DFT results

* monoclinic ZrO2 (space group P21/c): DFT (PBEsol) atomic volume 12 Å³ per atom [measured: volume = 11.73 Å³/atom (298 K, diffraction)]
* tetragonal HfZrTi2O8 (hafnium zirconium titanium oxide) (space group I-4m2): DFT (PBE) formation energy -3.2 eV atom⁻¹
* alpha-MoO3 (space group Pnma), -1% uniaxial strain along [100]: rev-vdW-DF2 longest Mo bond length in the first coordination shell 1.948 Å, average lateral strain 0.089 %
* Sn5Si3 (space group P-43m): DFT (PBE) hardness (Vickers, empirical estimate) 4.576 GPa, longitudinal sound velocity vl (polycrystalline) 4.379 km/s, S-wave velocity of the polycrystalline material 2.547 km/s, Debye temperature from elastic constants 270.4 K
* hexagonal chromium diphosphide (space group P6/mmm): PET-OMat-S (machine-learned potential) (remark: not the ground state; without LO-TO splitting) highest optical phonon frequency at Γ 147 cm^-1
* rhombohedral HfTiNO (space group R3m): LAK electronic density of states near the Fermi level (within about 0.2 eV) 0.407 states/eV per atom, avg. Fermi velocity vF 5.559 10⁵ m/s
* rhombohedral LiAgCl2 (lithium silver chloride) (space group R-3m), [1-100] axis strained uniaxially by -1.6%: DFT (PBEsol) ΔE vs. the undeformed cell 0.494 meV per atom, σ (uniaxial, tension positive) -0.492 GPa
* monoclinic In3GaN4 (indium gallium nitride) (space group Cm), (100) biaxial strain, ε∥ = +2.4%, ε⊥ = 0: SevenNet-l3i5+D3(BJ) (machine-learned potential) ΔE vs. the undeformed cell 16.33 meV per atom, mean biaxial stress (tension positive) 7.068 GPa